compound  space group  case  method  remark  result  experiment
Ni<sub>3</sub>Cu<sub>3</sub>Al<sub>2</sub>  Pmm2, No. 25  -  DFT (LDA)  -  volume per atom 11.0 Å³ per atom  -
Al<sub>3</sub>InN<sub>4</sub>  I4/mmm, No. 139  -1.2% uniaxial strain along [001]  DFT (r2SCAN)  doubtful  reciprocal of the direction-averaged inverse hole effective mass 0.475 m_e  -
SrCdSnH2  P3m1  -  DFT (r2SCAN)  -  Hill shear modulus 26.21 GPa; aggregate Young's modulus Y (VRH) 64.26 GPa; single-crystal elastic constant C11 92.24 GPa; single-crystal elastic constant C12 35.67 GPa; single-crystal elastic constant C13 18.35 GPa; single-crystal elastic constant C33 47.86 GPa  -
HfSnO<sub>4</sub>  P2<sub>1</sub>2<sub>1</sub>2, No. 18  -  DFT-PBE  -  calculated smallest direct gap 2.812 eV  -
Ga<sub>2</sub>CS  R3m, No. 160  +2% uniaxial strain along [0001]  MS2  -  reciprocal of the direction-averaged inverse hole effective mass 0.283 m_e; E<sub>strain</sub> 2.149 meV per atom; uniaxial stress σ (positive in tension) 2.207 GPa  -
Ba3Al2TiO8  Cm  -  rSCAN  -  calculated E<sub>gap</sub> 2.64 eV  -
Ti<sub>3</sub>W<sub>9</sub>Al<sub>4</sub>  C2, No. 5  -0.8% biaxial strain in the (001) plane  EAM (force field)  -  E<sub>strain</sub> 3.135 meV per atom; mean in-plane stress σ<sub>∥</sub> (positive = tensile) -3.724 GPa  -
PtS2  P-3m1  -  r²SCAN+rVV10  doubtful: it relaxed to a cell whose proportions differ from the given one's by over 8%  volume per atom 18.7 Å³ per atom  volume 18.26 Å³/atom (diffraction)
w-boron nitride  P6<sub>3</sub>mc, No. 186  -1% uniaxial strain along [0001]  vdW-DF-cx  -  E<sub>strain</sub> 1.975 meV per atom; uniaxial stress σ (positive in tension) -10.62 GPa  -
Sr2ZrNbO6  P4/mmm  -  DFT-PBE  -  volume per atom 14.1 Å³ per atom  -
WMoS4  P-6m2  -  PBE+rVV10L  -  electron band mass 0.61 m_e  -
Hf<sub>4</sub>TiC<sub>5</sub>  Immm, No. 71  -  DFT (LDA)  -  calculated E<sub>gap</sub> 0.00 eV  -
Sb<sub>2</sub>Se<sub>2</sub>Te  R3m, No. 160  +3% biaxial strain in the (0001) plane  DFT (LDA)  -  softest optical mode frequency at q = 0 (negative if unstable) 54.34 cm⁻¹  -
Rb<sub>4</sub>PtPdF<sub>12</sub>  R-3m, No. 166  at 3 GPa  DFT-PBE  -  electron band mass 3.71 m_e  -
K2TiWO6  P4/mmm  -  r²SCAN+rVV10  -  DOS within ~0.2 eV of E<sub>F</sub> 0.078 states/eV per atom  -
beta-Ga2O3  C2/m  -  PBE0@PBE  -  calculated E<sub>gap</sub> 4.75 eV  band gap 4.8 eV
Hg<sub>2</sub>STe  P-4m2, No. 115  -  PBE+D3  without LO-TO splitting  highest Γ-point phonon frequency 210 cm⁻¹  -
Au<sub>3</sub>Cu<sub>3</sub>Sn<sub>2</sub>  R-3m, No. 166  -  PW91  -  volume per atom 17.5 Å³ per atom  -
Cr<sub>3</sub>Te<sub>2</sub>Se  P-6m2, No. 187  on the lattice of V3Te2Se  DFT-PBEsol  -  mean nearest-neighbour distance 2.628 Å; average distance from the Cr site to its first coordination shell 2.657 Å  -
W<sub>3</sub>MoCrN<sub>5</sub>  P3m1, No. 156  +1% uniaxial strain along [0001]  DFT-PBEsol  -  DOS within ~0.2 eV of E<sub>F</sub> 0.634 states/eV per atom; spin polarization near the Fermi level 11.52 %; E<sub>strain</sub> 1.882 meV per atom; uniaxial stress σ (positive in tension) 6.760 GPa  -
SnGeSSe  -  2D sheet, +1% biaxial strain in its plane  PW91  doubtful  ionization potential (IP) 4.93 eV  -
Ba<sub>2</sub>ZrTiO<sub>6</sub>  P4/mmm, No. 123  +0.75% uniaxial strain along [110]  DFT-PBEsol  -  unit cell dimension a 4.111 Å; lattice parameter c 8.117 Å; density 6.171 g/cm³; mean nearest-neighbour distance 2.174 Å; minimum first-shell coordination distance d<sub>min</sub> of Ba 2.829 Å; longest Ba bond length in the first coordination shell 2.949 Å  -
Ag<sub>3</sub>Cu<sub>3</sub>Sn<sub>2</sub>  Pm, No. 6  -  RPBE  -  formation energy 0.08 eV per atom  -
AgCuGa<sub>2</sub>Se<sub>4</sub>  I-4, No. 82  -1.5% uniaxial strain along [110]  DFT-PBEsol  -  lattice parameter c 11.28 Å; density 5.713 g/cm³; mean nearest-neighbour distance 2.424 Å; minimum first-shell coordination distance d<sub>min</sub> of Ga 2.424 Å; longest Ga bond length in the first coordination shell 2.441 Å; average transverse strain 0.490 %  -